DFT results

| formula | symmetry | system | measured | functional | remark | result |
|---|---|---|---|---|---|---|
| orthorhombic inverse perovskite Ca3GeO | Pnma | - | Ca3GeO (Imma): optical gap = 0.8 eV (from a Tauc plot for a direct gap, at room temperature, by diffuse reflectance, on a pressed powder) | DFT-HSE06 | - | computed direct band gap 0.68 eV; D_calc 3.30 g/cc; signed distance to the hull of all other phases (positive above) -14 meV atom⁻¹ |
| Zr4RaS8 | R3m | - | - | DFT-r2SCAN | - | E_form -1.94 eV per atom |
| GaMg2 | P-62m | - | GaMg2 (P-62c): density = 3.25 g/cm³ (single crystal, X-ray density) | DFT-r2SCAN | - | D_calc 3.32 g/cc; signed distance to the hull of all other phases (positive above) -4 meV atom⁻¹; energy of cohesion 2.24 eV per atom; total DOS at the Fermi energy 0.30 per eV per atom |
| Tl2SiS3 | P-1 | - | - | DFT-r2SCAN | - | average volume per atom 27.2 Å^3/atom |
| Cu2ZrMg | Fm-3m | - | - | DFT-r2SCAN | - | total magnetic moment per atom 0.00 μB/atom |
| Mg2Ba2SeS3 | Cm | - | - | r2SCAN+rVV10 | without LO-TO splitting | top zone-centre optical mode 408 cm^-1 |
| UTc2Si | Fm-3m | - | - | DFT-r2SCAN | - | max. atomic moment 1.33 μ_B; saturation magnetisation μ_0M_s 0.00 T; absolute value of the spin polarization at E_F 0.0 %; ferromagnetic stabilization energy relative to the lowest competing magnetic order -58.1 meV per magnetic atom |
| Ga3PdSr | Cmcm | - | - | DFT-r2SCAN | - | total magnetic moment per atom 0.00 μB/atom |
| Sc3BN | P3m1 | - | - | isotropic Eliashberg theory in PBEsol | - | superconducting transition temperature from isotropic Eliashberg theory 2.6 K |
| CsAs4O6Cl | P6/mmm | - | - | DFT-HSE06 | - | computed direct band gap 4.86 eV |
| Au11Pt4K3 | P6/mmm | - | - | DFT-r2SCAN | - | E_form -0.15 eV per atom |
| V2Ru | I4/mmm | - | - | DFT-r2SCAN | - | electrical resistivity at 300 K 11.3 uOhm cm |
| IrReB4 | P-6m2 | - | - | DFT-r2SCAN | - | total magnetic moment per atom 0.00 μB/atom |
| IrSc2Li | Fm-3m | - | - | DFT-r2SCAN | - | E_form -0.69 eV per atom |
| ZnMnCaP2 | P3m1 | - | - | DFT-r2SCAN | - | D_calc 3.84 g/cc; signed distance to the hull of all other phases (positive above) 5 meV atom⁻¹; energy of cohesion 3.62 eV per atom |
| orthorhombic MgSiN2 | - | - | band gap = 5.6 eV (X-ray emission and absorption) | DD-r2SCANH | - | computed band gap 6.60 eV |
| TaLiS2 | P63/mmc | temperature: 300 | - | Boltzmann equation in PET-MAD, on a structure that the potential relaxed and DFT didn't | - | κ_C/(κ_P + κ_C) at 300 K (phonon BTE, ML potential) 2 %; fraction of the scattering of heat-carrying phonons arising from four-phonon (4ph) processes at 300 K in a Boltzmann transport calculation with a machine learning interatomic potential (MLIP) 17 %; MFP below which phonons contribute 50% of κ_lat at 300 K (ML potential, BTE) 23.6 nm |
| BaK2P2 | P63/mmc | temperature: 300 | - | Boltzmann equation in PET-MAD, on a structure that the potential relaxed and DFT didn't | - | isotropic average of the lattice thermal conductivity κ_l at 300 K from MLP-based BTE calculations 2.72 W/(m·K); MLIP-BTE lattice thermal conductivity κ_L in the best-conducting direction at 300 K 3.13 W/(m·K); lowest directional lattice thermal conductivity at 300 K from the Boltzmann transport equation with a machine-learning interatomic potential 1.90 W/(m·K); MLIP-based Boltzmann-transport lattice thermal conductivity anisotropy (highest/lowest direction) at 300 K 1.65; average lattice thermal conductivity without isotope scattering at 300 K from the Boltzmann transport equation with a machine-learned interatomic potential 2.73 W/(m·K); MLIP-predicted mean relative line width of the phonon modes at 300 K from the Peierls-Boltzmann equation 3.2 % |
| LuI2Br | C2/m | - | - | r2SCAN+rVV10 | - | conduction-band density of states effective mass 2.17 m_e; m*_e along the lightest axis 0.76 m_e; maximum directional electron effective mass 1.69 m_e; energy of the next band above the CBM at the same k-point, relative to the CBM 0.43 eV; density of states effective mass of holes m_dh 1.10 m_e; hole effective mass in the lightest direction 0.56 m_e |
| W2Sr3O9 | C2/c | - | - | DFT-r2SCAN | - | D_calc 7.10 g/cc; energy of cohesion 6.27 eV per atom |
| Na3ScB2O6 | P-1 | - | - | DFT-r2SCAN | - | static ε_r 9.6 |
| zircon-type VHoO4 | - | - | - | DFT-r2SCAN | - | E_form -3.32 eV per atom |
| In7Pd2Pr | I4/mmm | - | - | r2SCAN+rVV10 | - | D_calc 8.33 g/cc; signed distance to the hull of all other phases (positive above) -5 meV atom⁻¹; total DOS at the Fermi energy 0.29 per eV per atom |
| Tl5Sr | P-62m | - | - | DFT-r2SCAN | - | hyperbolic bandwidth 0.00 eV; chroma 2; CIELAB L* 91; CIELAB red–green component 0.00; color coordinate b* 2; minimum plasma energy over polarizations 4.89 eV |